Calculated properties

| Crystal | Space group | Theory | Remark | Result | experiment |
|---|---|---|---|---|---|
| CaN2Br2 | C2/m | HSE06 | - | computed minimum direct band gap 6.62 eV; computed E_gap with SO coupling 6.12 eV; computed lowest direct energy gap with spin–orbit effects 6.44 eV | - |
| Se | Cc | r²SCAN+rVV10 | - | computed minimum direct band gap 1.76 eV | Se (P3221): smallest direct gap = 1.95 eV (at an unstated temperature) |
| CuPrSrSe3 | Pnma | HSE06 | 4f levels left out | computed minimum direct band gap 1.79 eV | - |
| BiMgIO6 | P312 | r2SCAN | - | computed minimum direct band gap 2.34 eV; computed E_gap with SO coupling 1.79 eV | - |
| NaPuCl6 | P-31m | HSE06 | - | computed minimum direct band gap 2.20 eV | - |
| ZrLiKS3 | P21/m | HSE06 | - | computed minimum direct band gap 2.43 eV; computed E_gap with SO coupling 2.40 eV | - |
| UBi3K3S8 | R-3m | HSE06 | - | computed minimum direct band gap 2.42 eV | - |
| RuNiBi2O8 | Cmmm | HSE06 | - | computed minimum direct band gap 1.07 eV | - |
| Pb3Se2Cl2 | C2/m | HSE06 | - | computed minimum direct band gap 1.80 eV; computed E_gap with SO coupling 1.30 eV; computed lowest direct energy gap with spin–orbit effects 1.30 eV | - |
| NiCuTl2Cl6 | I4/mmm | HSE06 | - | computed minimum direct band gap 2.05 eV; computed E_gap with SO coupling 2.03 eV | - |
| HfZn2O4 | C2/m | GW (G0W0 from r²SCAN) | - | computed minimum direct band gap 5.12 eV; Z factor at the valence band edge 0.78; Z_CBM 0.84; computed E_gap with SO coupling 5.12 eV; computed lowest direct energy gap with spin–orbit effects 5.12 eV | - |
| CuAgF4 | P21/c | HSE06 | - | computed minimum direct band gap 2.27 eV | - |